Experiment gives MnO (R-3m) a = 4.45 Å (NaCl type, rhombohedrally distorted). Experiment gives MnO (manganosite, periclase group, Fm-3m) a density of 5.365 g/cm³.
Task: estimate the PBEsol result for MnO (R-3m).
Answer: cell parameter a 3.146 Å, cell parameter along the c axis 7.284 Å, theoretical density 5.662 g/cm³, avg. NN distance rNN 2.184 Å, distance from oxygen to the closest atom in its first coordination shell 2.184 Å and longest O bond length in the first coordination shell 2.184 Å

Experimentally, unstrained RbFeF4 (Pbcm) has a volume of 15.30 Å³/atom (diffraction).
Q: What does PBEsol give for RbFeF4 (P4/mmm) (+3% biaxial strain in the (001) plane)?
A: The V/N is 16.9 Å3/atom.

Q: What does PET-OMat-S (machine-learned potential) give for SiMoN2 (P3m1)?
A: The C44 is 109.2 GPa, the Voigt-Reuss-Hill Poisson ratio ν_VRH is 0.279, the aggregate compressional wave velocity VP is 8.200 km/s, the speed of sound (shear waves, polycrystal) is 4.542 km/s and the θD from elastic constants is 686.6 K.

Task: estimate the PBEsol result for LaBiSc2O6 (I-42m).
Answer: theoretical density 6.863 g/cm³, avg. NN distance rNN 2.137 Å, cell parameter a 5.645 Å, cell parameter along the c axis 8.107 Å and mean Bi-site bond distance (CN = 4) 2.434 Å

Q: What does PBE give for W2VSi6 (Fmmm)?
A: The E_f is -0.37 eV per atom.

Q: What does LDA give for cubic perovskite MnRbF3 (remark: not the ground state)?
A: The max. atomic spin moment ms is 4.894 Bohr magnetons.

Q: What does HSE06@PBE give for a sheet of W2SSe3 (+1.6% uniaxial strain in its plane, at right angles to a shortest lattice vector, other dimensions held)?
A: The computed band gap is 1.94 eV.

Q: What does PBEsol give for Al2GaBP4 (Pmm2) (remark: doubtful)?
A: The ε(0) is 11.8.

Task: estimate the rSCAN result for CuMnSb (I-4m2) (+2% biaxial strain in the (001) plane).
Answer: magnetic moment per atom 0.00 Bohr magnetons per atom

As measured, MoP (hexagonal, P-6m2) has a density of 7.34 g/cm³ (298 K).
Task: estimate the PBE result for MoP (P63/mmc).
Answer: theoretical density 7.242 g/cm³, avg. NN distance rNN 2.458 Å, cell parameter a 3.239 Å, cell parameter along the c axis 12.82 Å and mean P-site bond distance (CN = 6) 2.462 Å

Experiment gives unstrained La2O3 (P-3m1) an electronic permittivity of 4 (refractive index squared) and a refractive index of 2.03 (at 589 nm, only one index listed).
Task: estimate the revPBE result for hexagonal La2O3 (P-3m1) (+3% biaxial strain in the (0001) plane, other dimensions held).
Answer: lowest ω_opt(Γ) (< 0 if imaginary) 85.26 cm-1, mean high-frequency relative permittivity 4.714, directionally averaged long-wavelength refractive index 2.171 and optical anisotropy Δn (ne − no) -0.013

Q: What does PBE+D3(BJ) give for 1T-PtSe2 (P-3m1) (-1% biaxial strain in the (0001) plane)?
A: The lowest ω_opt(Γ) (< 0 if imaginary) is 162.0 cm-1.

Q: What does PW91 give for LiBaTeF (P4/nmm)?
A: The reciprocal of the direction-averaged inverse hole effective mass is 0.636 m0.

In experiments on GaAs (F-43m), the bulk modulus is 75.4 GPa (zincblende).
Q: What does r2SCAN give for zinc-blende GaAs (F-43m)?
A: The compression modulus is 74 GPa.

Task: estimate the r2SCAN result for Mg2Zn5O7 (R3m).
Answer: cell parameter a 3.226 Å, cell parameter along the c axis 55.24 Å, theoretical density 4.878 g/cm³, avg. NN distance rNN 1.972 Å, distance from oxygen to the closest atom in its first coordination shell 1.963 Å and longest O bond length in the first coordination shell 1.982 Å

Q: What does AM05 give for V2TiHfO8 (P2)?
A: The DOS near EF (about ±0.4 eV) is 0.394 states/eV per atom, the spin polarisation near the Fermi level is 90.42 % and the max. atomic spin moment ms is 0.818 Bohr magnetons.

Task: estimate the MACE-MPA-0 (machine-learned potential) result for Ca2Na3Cl7 (I4/mmm).
Answer: V/N 30.5 Å3/atom

Q: What does r2SCAN give for Cd2STe (P3m1)?
A: The compression modulus is 48 GPa.

Q: What does r2SCAN give for In3GaSe4 (I-42m) (+1% biaxial strain in the (001) plane) (remark: without LO-TO splitting)?
A: The highest optical phonon frequency at Γ is 254 cm-1.

Task: estimate the HSE06 result for B1 ZnO (-1% biaxial strain in the (001) plane) (remark: doubtful: it includes the strain energy of another functional's geometry).
Answer: ΔE vs. the undeformed cell 1.638 meV atom⁻¹

Experiment gives V2Ni2BaO8 (R-3) a volume of 12.58 Å³/atom (diffraction).
Q: What does PBE+U give for V2Ni2BaO8 (R-3)?
A: The V/N is 13.2 Å3/atom.

Q: What does TPSS give for Hf2BO (R-3m) (on the lattice of Hf2CO)?
A: The computed band gap is 0.00 eV.

Task: estimate the PBEsol result for Al3Cd (P-6m2).
Answer: compression modulus 75 GPa

Q: What does GFN1-xTB (tight binding) give for Ga4P3Sb (Amm2) (remark: without LO-TO splitting)?
A: The highest optical phonon frequency at Γ is 310 cm-1.